Calculated properties

DFT (PBEsol) gives Lu (space group P63/mmc) a V/N of 27.9 A^3/atom. Measurements on it find a volume of 29.50 Å³/atom (diffraction).
DFT (r2SCAN) gives PbBi2HfO6 (space group R32) (at 6 GPa) a V/N of 15.4 A^3/atom.
DFT (PBE) gives CuAlCr4S8 (space group F-43m) (at 4 GPa) a V/N of 17.0 A^3/atom.
PET-OMat-S (machine-learned potential) gives SbTe4 (space group P4/mcc) a V/N of 34.1 A^3/atom.
DFT (LDA) predicts that HgZnSSe (space group P3m1) (under biaxial strain of -0.8% in the (0001) plane) has a V/N of 23.0 A^3/atom.
GFN1-xTB (tight binding) gives W3MoS8 (space group P-6m2) (at 1.5 GPa) a V/N of 16.7 A^3/atom.
DFT (PBEsol) gives delafossite PdCoO2 (space group R-3m) (ε_[11-20] = -1.5%, uniaxial) a V/N of 10.0 A^3/atom.
DFT (PBEsol) predicts that Ti2NF2Cl (space group Pmmm) has a V/N of 13.2 A^3/atom.
MACE-MPA-0 (machine-learned potential) gives stannite-type Cu2MnSnSe4 a V/N of 24.3 A^3/atom.
DFT (PBEsol) predicts that ordered Si1.5Ge1.5N4 (space group P-6) has a V/N of 11.4 A^3/atom.
PBEsol+U predicts that KLaTi2O6 (space group Amm2) (under biaxial strain of +2% in the (001) plane) has a V/N of 12.3 A^3/atom.
PBEsol+D3(BJ) gives Hg7S4Se3 (space group R3m) a V/N of 25.7 A^3/atom.
RPBE predicts that SiC (space group Pmma) (at 4 GPa) has a V/N of 10.7 A^3/atom. In experiments on SiC (24-layer polytype, R3m) at ambient pressure, the volume is 10.37 Å³/atom (diffraction).
GFN1-xTB (tight binding) predicts that InGa4AlP6 (space group R3) (under biaxial strain of +2% in the (0001) plane) has a V/N of 23.4 A^3/atom.
CHGNet 0.3.0 (machine-learned potential) gives W2MoSi6 (space group C222) (+1% biaxial strain in the (001) plane) a V/N of 13.7 A^3/atom.
GFN1-xTB (tight binding) predicts that ordered AlAs0.5P0.5 (space group R3m) has a V/N of 21.5 A^3/atom.